Simulation summary

compound & space group & measured & method & cell volume per atom [Å³ per atom] \\
\hline
BaAgF$_3$ & No. 221 & - & SevenNet-l3i5 (machine-learned potential) & 19.4 \\
Li$_4$B$_2$O$_5$ & No. 15 & - & GGA-PBE & 9.1 \\
HfCl$_4$ & No. 13 & volume = 27.35 Å³/atom (diffraction) & r2SCAN+D3(BJ) & 26.8 \\
SnSb$_2$Te$_4$ & No. 166 & volume = 31.94 Å³/atom (diffraction) & rev-vdW-DF2 & 32.6 \\
InSb7 & Im-3m & - & r²SCAN & 27.0 \\
TiPtSi2 & Pmn21 & - & GGA-PBE & 14.6 \\
ZnMgSSe & No. 156 & - & r2SCAN+rVV10 & 22.5 \\
AlCu$_2$ScO$_4$ & No. 12 & - & GGA-PBEsol & 11.3 \\
monoclinic Cr$_3$Se$_4$ & No. 12 & - & GGA-PBE & 20.0 \\
hexagonal LaCl$_3$ & - & - & r²SCAN & 26.8 \\
MoO$_2$ & No. 227 & MoO2 (P21/c): volume = 10.96 Å³/atom (diffraction) & BLYP & 13.8 \\
In$_4$Te$_2$SeS & No. 8 & - & PBE+D3(BJ) & 30.9 \\
Sn2STe & R-3m & - & PET-OMAD-S (machine-learned potential) & 27.1 \\
In4GaP2Sb3 & Cm & - & PBE+D3 & 30.5 \\
delafossite CoPdO$_2$ & - & - & GGA-PBE & 10.5 \\
SiGe & No. 51 & - & AM05 & 21.5 \\
MoO3 & P4/nmm & MoO3 (Pnma): volume = 12.69 Å³/atom (diffraction) & PET-OMat-S (machine-learned potential) & 14.6 \\
Al$_3$InZn$_2$O$_8$ & No. 8 & - & GGA-PBE & 10.8 \\
Bi$_2$Sb$_4$Te$_9$ & No. 8 & - & r2SCAN+D3(BJ) & 33.5 \\
Zr$_4$Sn$_3$HfS$_{16}$ & No. 12 & - & PBE+D3(BJ) & 22.3 \\
K$_2$BrI & No. 123 & - & PET-OMAD-S+D3(BJ) (machine-learned potential) & 31.6 \\
In2B3AlAs6 & Cm & - & LDA & 18.8 \\
GeSb2SeTe3 & R3m & - & rev-vdW-DF2 & 29.7 \\
NiPdPtCo & No. 99 & - & EAM (force field) & 12.9 \\
orthorhombic In2GaAlSb2As2 & Pmm2, orthorhombic & - & r²SCAN & 28.7 \\
In$_3$AlCdMgS$_8$ & No. 160 & - & GGA-PBE & 22.5 \\
InSbTe$_3$ & No. 160 & - & PBE+D3(BJ) & 30.8 \\
Sc2InAl3N6 & P31m & - & PET-OMat-S (machine-learned potential) & 12.8 \\
Ba2SrSn3O9 & P-3m1 & - & GGA-PBE & 14.3 \\
zinc-blende HgTe & - & volume = 33.70 Å³/atom (diffraction) & Stillinger-Weber (force field) & 33.7 \\
CdSiCTe & P3m1 & - & PET-OMat-S (machine-learned potential) & 22.8 \\
GeSiO$_4$ & No. 65 & - & PET-OMAD-S (machine-learned potential) & 8.6 \\